Computed values

chalcopyrite MgSiP2, +2% axial strain in the [100] direction
functional: PBEsol
remark: without LO-TO splitting
highest optical phonon frequency at Γ: 481 cm-1

Cu4ZnAl [C2/m, no. 12], +1.5% biaxial strain parallel to (100)
functional: PBEsol
remark: without LO-TO splitting
highest optical phonon frequency at Γ: 299 cm-1

ordered Ba1.5Sr0.5PbS4 [C2, no. 5]
functional: HSE06
remark: without LO-TO splitting
highest optical phonon frequency at Γ: 321 cm-1

K2S2O5 [P21/m], -2.25% biaxial strain in the (001) plane, other dimensions held
functional: PBEsol
remark: without LO-TO splitting
highest optical phonon frequency at Γ: 1160 cm-1

Al5AsSb4 [R3m]
functional: r2SCAN
remark: without LO-TO splitting
highest optical phonon frequency at Γ: 359 cm-1

W2N [P63/mmc, no. 194], +1.5% biaxial strain parallel to (10-10)
functional: PET-MAD-S 1.6 (machine-learned potential)
remark: without LO-TO splitting
highest optical phonon frequency at Γ: 516 cm-1

CdGaBiSe [R3m, no. 160]
functional: HSE06
remark: without LO-TO splitting
highest optical phonon frequency at Γ: 218 cm-1

Nb3Te2 [I4/mmm, no. 139], (001) biaxial strain, ε_∥ = +2%, ε_⊥ = 0
functional: r²SCAN+D3(BJ)
remark: without LO-TO splitting
highest optical phonon frequency at Γ: 268 cm-1

GeS2 [I-42d, no. 122], (001) biaxial strain, ε_∥ = +3%, ε_⊥ = 0
functional: PET-OMat-S (machine-learned potential)
remark: without LO-TO splitting
highest optical phonon frequency at Γ: 374 cm-1

YSc2N [R-3m]
functional: HSE06
remark: without LO-TO splitting
highest optical phonon frequency at Γ: 419 cm-1

ordered Cd0.5Hg0.5S [P-4m2, no. 115], under 2 GPa
functional: Stillinger-Weber (force field)
remark: without LO-TO splitting
highest optical phonon frequency at Γ: 386 cm-1

CdPb3S3Se [Pmmm, no. 47]
functional: PBEsol
remark: without LO-TO splitting
highest optical phonon frequency at Γ: 204 cm-1

BaAg2Br8 [I422], +2% uniaxial strain along [110], other dimensions held
functional: PET-MAD-S 1.6 (machine-learned potential)
remark: doubtful: it relaxed to a cell whose proportions differ from the given one's by over 8%; without LO-TO splitting
highest optical phonon frequency at Γ: 247 cm-1

HfMn3CuZn [R3m, no. 160]
functional: r2SCAN
remark: without LO-TO splitting
highest optical phonon frequency at Γ: 346 cm-1

TaRhCoZn [I-4m2], at 20 GPa
functional: BEEF-vdW
remark: without LO-TO splitting
highest optical phonon frequency at Γ: 255 cm-1

Ga2Al2P3As [P3m1]
functional: HSE06
remark: without LO-TO splitting
highest optical phonon frequency at Γ: 454 cm-1

Sr2NH [P-3m1, no. 164], in the unit cell of Ba2NH
functional: HSE06
remark: without LO-TO splitting
highest optical phonon frequency at Γ: 573 cm-1

Cu3PO4 [P-43m, no. 215]
functional: PET-OMat-S (machine-learned potential)
remark: without LO-TO splitting
highest optical phonon frequency at Γ: 914 cm-1

ordered Ba0.5Sr0.5MoO4 [Pm, no. 6], -1.6% biaxial strain parallel to (100)
functional: HSE06
remark: without LO-TO splitting
highest optical phonon frequency at Γ: 959 cm-1
experiment: unstrained Ba0.5Sr0.5MoO4 (alloy, I41/a): highest zone-centre phonon = 892 cm⁻¹ (FT-Raman)

CsTlBa2Br6 [R3, no. 146]
functional: PBEsol
remark: without LO-TO splitting
highest optical phonon frequency at Γ: 134 cm-1

ordered PbSn0.5Si0.5As2 [I-4, no. 82], in the unit cell of Cd2SnSiAs4
functional: r2SCAN
remark: without LO-TO splitting
highest optical phonon frequency at Γ: 413 cm-1

MgPbSn2Te4 [P2/m, no. 10]
functional: r2SCAN
remark: without LO-TO splitting
highest optical phonon frequency at Γ: 162 cm-1

post-perovskite MgGeO3 [Cmcm, no. 63], +2% biaxial strain parallel to (010)
functional: PBEsol
remark: without LO-TO splitting
highest optical phonon frequency at Γ: 688 cm-1
experiment: unstrained MgGeO3 (R-3): highest zone-centre phonon = 719 cm⁻¹ (powder, 293 K, Raman spectroscopy)

zinc blende HgTe
functional: PBEsol
remark: without LO-TO splitting
highest optical phonon frequency at Γ: 109 cm-1
experiment: HgTe (zinc blende, F-43m): highest zone-centre phonon = 116 cm⁻¹ (film, 1.5 K, resonant Raman scattering)

YCuOSe [P4/nmm]
functional: LDA
remark: without LO-TO splitting
highest optical phonon frequency at Γ: 542 cm-1

CsInTe2 [I-4m2, no. 119]
functional: r2SCAN
remark: without LO-TO splitting
highest optical phonon frequency at Γ: 181 cm-1

CsK4CuO2S [P4/mmm, no. 123], in the unit cell of RbK4CuO2S
functional: r2SCAN
remark: without LO-TO splitting
highest optical phonon frequency at Γ: 676 cm-1

TaCu3 [P63/mmc]
functional: PET-OMat-S (machine-learned potential)
remark: without LO-TO splitting
highest optical phonon frequency at Γ: 235 cm-1

ScTaO4 [I-4m2, no. 119], -2.25% strain along [001], no Poisson relaxation
functional: r2SCAN
remark: without LO-TO splitting
highest optical phonon frequency at Γ: 699 cm-1

Ba2SrSnO [P4/mmm, no. 123]
functional: vdW-DF-cx
remark: without LO-TO splitting
highest optical phonon frequency at Γ: 211 cm-1

ordered GeS0.5Te0.5Se [Cm, no. 8], in the unit cell of Si2STeSe2
functional: HSE06+D3(BJ)
remark: without LO-TO splitting
highest optical phonon frequency at Γ: 424 cm-1

LaZrTaO6 [P-31c, no. 163], in the unit cell of LaTiTaO6
functional: PBEsol
remark: without LO-TO splitting
highest optical phonon frequency at Γ: 772 cm-1